With r²SCAN, we obtain for wurtzite BeS [P63mc] (temperature: 300) a c-axis phonon thermal conductivity κph at room temperature (Boltzmann transport equation, r²SCAN meta-GGA) of 115.94 W m⁻¹ K⁻¹. With r²SCAN, we obtain for hexagonal Dy2O3 (temperature: 300) a c-axis phonon thermal conductivity κph at room temperature (Boltzmann transport equation, r²SCAN meta-GGA) of 5.63 W m⁻¹ K⁻¹. Calculations on Sn6Hg [Cmcm] (temperature: 300) with r2SCAN+rVV10 yield a c-axis phonon thermal conductivity κph at room temperature (Boltzmann transport equation, r²SCAN meta-GGA) of 0.82 W m⁻¹ K⁻¹. With r²SCAN, we obtain for Zn2GeSe4 [I-42m] (temperature: 300) a c-axis phonon thermal conductivity κph at room temperature (Boltzmann transport equation, r²SCAN meta-GGA) of 9.58 W m⁻¹ K⁻¹. Calculations on CdTe2 [Pa-3] (temperature: 300) with r²SCAN yield a c-axis phonon thermal conductivity κph at room temperature (Boltzmann transport equation, r²SCAN meta-GGA) of 0.71 W m⁻¹ K⁻¹. With r²SCAN, we obtain for BeSiN2 [P-4m2] (temperature: 300, grain: 20) a c-axis phonon thermal conductivity κph at room temperature (Boltzmann transport equation, r²SCAN meta-GGA) of 173.52 W m⁻¹ K⁻¹. Calculations on BeZnS2 [P-4m2] (temperature: 300, grain: 20) with r²SCAN yield a c-axis phonon thermal conductivity κph at room temperature (Boltzmann transport equation, r²SCAN meta-GGA) of 16.55 W m⁻¹ K⁻¹. Calculations on CuTeSeBr [P2_1/c] (temperature: 300) with r2SCAN+rVV10 yield a c-axis phonon thermal conductivity κph at room temperature (Boltzmann transport equation, r²SCAN meta-GGA) of 0.78 W m⁻¹ K⁻¹. Calculations on Be31ZnO32 [P3m1] (temperature: 300) with r²SCAN yield a c-axis phonon thermal conductivity κph at room temperature (Boltzmann transport equation, r²SCAN meta-GGA) of 153.53 W m⁻¹ K⁻¹. With r²SCAN, we obtain for In4Se3 [Pnnm] (temperature: 300) a c-axis phonon thermal conductivity κph at room temperature (Boltzmann transport equation, r²SCAN meta-GGA) of 1.07 W m⁻¹ K⁻¹. In experiments on it, the thermal conductivity is 0.84 W/(m K) (polycrystal, 323 K, less the electrons' part, laser flash). With r²SCAN, we obtain for CuLuO2 [R-3m] (temperature: 300) a c-axis phonon thermal conductivity κph at room temperature (Boltzmann transport equation, r²SCAN meta-GGA) of 22.73 W m⁻¹ K⁻¹ and an increase in κL from natural abundance to isotopically pure at room temperature in r2SCAN of 1.0 %. Calculations on Cu2BaGeTe4 [P3_121] (temperature: 300) with r2SCAN+rVV10 yield a c-axis phonon thermal conductivity κph at room temperature (Boltzmann transport equation, r²SCAN meta-GGA) of 1.05 W m⁻¹ K⁻¹. With r²SCAN, we obtain for BeMg2Si3P6 [I-42d] (temperature: 300) a c-axis phonon thermal conductivity κph at room temperature (Boltzmann transport equation, r²SCAN meta-GGA) of 19.44 W m⁻¹ K⁻¹. With r²SCAN, we obtain for TaZn2N3 [Imm2] (temperature: 300) a c-axis phonon thermal conductivity κph at room temperature (Boltzmann transport equation, r²SCAN meta-GGA) of 34.34 W m⁻¹ K⁻¹. With r²SCAN, we obtain for ZrGe2O6 [P-31m] (temperature: 300) a c-axis phonon thermal conductivity κph at room temperature (Boltzmann transport equation, r²SCAN meta-GGA) of 15.94 W m⁻¹ K⁻¹ and an increase in κL from natural abundance to isotopically pure at room temperature in r2SCAN of 2.5 %. With r2SCAN+rVV10, we obtain for CdAgRbTe2 [Pnma] (temperature: 300) a c-axis phonon thermal conductivity κph at room temperature (Boltzmann transport equation, r²SCAN meta-GGA) of 0.55 W m⁻¹ K⁻¹.